Calculated properties

According to PBE+D3(BJ), W2Mo2S3Se5 (P3m1) has a unit-cell parameter a of 3.229 Å and a c-axis lattice parameter of 25.05 Å.

According to DFT-PBE, MnCoAl2 (P4/mmm) has a unit-cell parameter a of 4.118 Å, a c-axis lattice parameter of 2.866 Å, a volumetric mass density of 5.734 g/cm^3, a mean NN distance of 2.509 Å and a mean Al–neighbor distance (8 nearest neighbors) of 2.509 Å.

According to DFT-PBEsol, Ir2Pd (I4/mmm) (ε_biaxial = -0.8%, strain plane (001)) has a unit-cell parameter a of 2.699 Å and a c-axis lattice parameter of 11.65 Å.

In the lab, TiS3 (P21/m) shows a = 4.968, b = 3.401, c = 8.81 Å (295 K, powder X-ray diffraction, on the paper's own axes) and a density of 3.22 g/cm³ (pycnometry). At the PBE+D3(BJ) level, TiS3 (P21/m) shows a unit-cell parameter a of 4.898 Å, a length of lattice vector b of 3.373 Å, a c-axis lattice parameter of 8.668 Å, a volumetric mass density of 3.366 g/cm^3, a mean NN distance of 2.247 Å and a β (conventional cell) of 97.14 °.